First-principles data

perovskite KZnF3; DFT (PBEsol); ν_VRH 0.304; speed of sound (longitudinal, polycrystalline) 5.681 km s⁻¹; transverse elastic wave velocity in the polycrystal 3.014 km s⁻¹; θ_D^el 423.7 K [expt.: Poisson's ratio 0.289 (perovskite, 295 K, Hill average of measured single-crystal constants, ultrasonic pulse), longitudinal speed of sound 5.733 km/s (cubic perovskite, 295 K, isotropic Hill average of measured single-crystal elastic constants, ultrasonic pulse), transverse speed of sound 3.121 km/s (cubic perovskite, 295 K, isotropic Hill average of measured single-crystal elastic constants, ultrasonic pulse), Debye temperature 437.3 K (cubic perovskite, 295 K, from elastic constants, from Hill-average sound velocities, ultrasonic pulse)]
TiZr3N4 in P4/mmm, tetragonal; PET-OMat-S (machine-learned potential); atomic volume 11.6 A^3/atom
HfSiC2 in P3m1, trigonal, on the lattice of TiSiC2; B3LYP; calculated band gap E_g 2.34 eV
nitratine (NaNO3) in R-3c, rhombohedral, at 7.5 GPa; SCAN; atomic volume 10.3 A^3/atom [expt.: NaNO3 (R-3c) at ambient pressure: volume 12.69 Å³/atom (diffraction)]